* Ga5Al3N8 (P3m1): HSE06@PBE calculated E_g 3.8 eV
* 4H-ZnS (P63mc, No. 186), initial space group P63mc: PBE calculated E_g 2.0 eV; vs experiment: band gap 3.85 eV (4H)
* Ni2AlGe (Fm-3m, No. 225): PBE formation enthalpy -0.4 eV per atom
* ScLaSi2O7 (C2, No. 5): PBEsol density 4.197 g/cm³, average distance from each atom to its closest neighbor 1.736 Å, a 6.916 Å, cell length b 8.767 Å, c 4.668 Å, conventional-cell β 100.2 degrees
* α-cristobalite SiO2 (P41212): SevenNet-l3i5 (machine-learned potential) volume per atom 15 A^3/atom; vs experiment: volume 14.35 Å³/atom (diffraction)
* cubic Ca2Ge: PET-MAD-S 1.6 (machine-learned potential) formation enthalpy -0.7 eV per atom
* RuCoNiSi6 (I4mm): PET-OMat-S (machine-learned potential) Voigt–Reuss–Hill shear modulus 45.69 GPa, Young's modulus (Voigt–Reuss–Hill average) 124.4 GPa, elastic stiffness coefficient c11 196.3 GPa, elastic stiffness coefficient c12 105.4 GPa, elastic stiffness coefficient c13 137.8 GPa, elastic stiffness coefficient c33 199.6 GPa
* SnSi2O6 (C2, No. 5): HSE06@PBE calculated E_g 5.2 eV
* Cd5HgS6 (P3m1, No. 156): WC (remark: doubtful: it includes the strain energy of another functional's geometry) formation enthalpy -0.5 eV per atom
* Be3MgO4 (I-42m): r²SCAN+rVV10 bulk modulus B_0 195 GPa
* HfMoN2 (P-6, No. 174): PBEsol formation enthalpy -1.2 eV per atom
* MoRuGe2 (P21, No. 4): rVV10 (remark: doubtful: it includes the strain energy of another functional's geometry) formation enthalpy -0.1 eV per atom
* AlB3N4 (P-6m2, No. 187), at p = 6 GPa: LDA volume per atom 9 A^3/atom
* HfTi2N3 (C2/m), +3% biaxial strain in the (001) plane, other dimensions held: PBEsol average distance from each atom to its closest neighbor 2.147 Å, minimum first-shell distance around Ti 2.080 Å, distance from Ti to its farthest first-shell neighbor 2.341 Å
* MoIrSiGe (Pmm2): PBE volume per atom 14 A^3/atom
* CsPbF3 (Pm-3m, No. 221), same cell size and shape as CsCaF3: PBEsol m_e* 0.30 m_0
* Mo3SiC4 (P-43m, No. 215): SevenNet-l3i5 (machine-learned potential) elastic stiffness coefficient c11 244.7 GPa, elastic stiffness coefficient c12 194.1 GPa, elastic stiffness coefficient c44 -3.67 GPa
* CaFCl (P4/nmm, No. 129): r²SCAN+D3(BJ) volume per atom 17 A^3/atom; vs experiment: volume 17.23 Å³/atom (diffraction)
* Zn (R-3m, No. 166): PBE (remark: doubtful) Fermi velocity averaged over the Fermi surface 13.97 10⁵ m/s
* Fe11Ni (P-6m2): PET-OMat-S (machine-learned potential) Voigt–Reuss–Hill shear modulus 123.1 GPa, Young's modulus (Voigt–Reuss–Hill average) 295.0 GPa, elastic stiffness coefficient c11 344.6 GPa, elastic stiffness coefficient c12 76.99 GPa, elastic stiffness coefficient c13 65.09 GPa, elastic stiffness coefficient c33 363.6 GPa
* Cu2ZnSnS4 (I-42m, No. 121): MACE-MPA-0 (machine-learned potential) volume per atom 20 A^3/atom; vs experiment: Cu2ZnSnS4 (I-4): volume 20.02 Å³/atom (293 K, diffraction)
* KNaMgF4 (I4mm, No. 107), -3.6% biaxial (001) strain at constant perpendicular cell length: PBEsol (remark: doubtful) hole effective mass m_h* harmonically averaged over directions 3.725 m_0
* SmRuSi (P4/nmm, No. 129): PBE a 4.256 Å, c 6.802 Å, density 7.533 g/cm³, average distance from each atom to its closest neighbor 2.645 Å; vs experiment: a = 4.183, c = 6.686 Å (diffraction)
* ordered HgS0.5Se0.5 (P-4m2, No. 115), uniaxial [001] strain of +0.5%: PBEsol a 4.244 Å, c 6.051 Å, density 7.804 g/cm³, average distance from each atom to its closest neighbor 2.585 Å, minimum first-shell distance around Se 2.650 Å, distance from Se to its farthest first-shell neighbor 2.650 Å
* Mo3Ag (P2/m): EAM (force field) (remark: without LO-TO splitting) top zone-centre optical mode 256 cm^-1
* Zn4SSe2Te (P3m1, No. 156), +2.4% biaxial (0001) strain at constant perpendicular cell length: r2SCAN calculated minimum direct band gap 0.844 eV
* Pd2GeAl (C222, No. 21): LAK (remark: doubtful: it includes the strain energy of another functional's geometry) formation enthalpy -0.3 eV per atom
* Ca3Ag2 (P4/mbm): PBE bulk modulus B_0 32 GPa
* NiCu3 (Cmmm, No. 65): AM05 DOS near E_F (about ±0.2 eV) 0.505 states/eV per atom, Fermi velocity averaged over the Fermi surface 5.477 10⁵ m/s
* TiAl2 (Cmmm, No. 65): PBE (remark: without LO-TO splitting) top zone-centre optical mode 347 cm^-1
* CuCo4InS8 (F-43m, No. 216), at p = 4 GPa: HSE06 calculated E_g 1.4 eV
* Ge2Si (P-3m1, No. 164): PBEsol volume per atom 22 A^3/atom